{"compound": "Co3NiB2", "space_group": "Fmm2", "method": "DFT-PBE", "average DOS within approximately ±0.2 eV of the Fermi level [states/eV per atom]": 1.204, "spin polarization near the Fermi level [%]": -52.89, "max. atomic spin moment ms [μB]": 0.878}
{"compound": "AlGaPAs", "space_group": "Pmc21", "method": "PET-MAD-S 1.6 (machine-learned potential)", "V/N [Å3/atom]": 22}
{"compound": "rutile HfO2", "method": "DFT (LDA)", "remark": "without LO-TO splitting", "highest-frequency Γ mode without LO–TO splitting [cm^-1]": 818, "experiment": "HfO2 (P21/c): highest zone-centre phonon = 773 cm⁻¹ (Raman scattering)"}
{"compound": "rhombohedral ordered Hf0.4Zr0.6O2", "space_group": "R-3m", "method": "SevenNet-0+D3(BJ) (machine-learned potential)", "bulk elastic modulus [GPa]": 235}
{"compound": "Lu2CrAl3", "space_group": "P63/mmc", "method": "DFT-PBE", "net spin moment [μB/atom]": 0.5}
{"compound": "V4NbN5", "space_group": "R-3m", "method": "GFN1-xTB (tight binding)", "VRH shear modulus G [GPa]": 58.75, "modulus of elasticity (Hill average) [GPa]": 159.6, "second-order elastic constant C11 [GPa]": 279.4, "second-order elastic constant C12 [GPa]": 199.0, "second-order elastic constant C13 [GPa]": 122.9, "second-order elastic constant C33 [GPa]": 263.0}
{"compound": "monoclinic NiCoGeSi", "space_group": "P21", "system": "under biaxial strain of -0.5% in the (100) plane", "method": "PW91", "remark": "doubtful: it includes the strain energy of another functional's geometry", "elastic strain energy [meV per atom]": 0.516}
{"compound": "MgZn3Bi2S", "space_group": "P4/mmm", "method": "PET-MAD-S 1.6 (machine-learned potential)", "min. optical phonon freq. at Γ (imag. as negative) [cm^-1]": -157.1}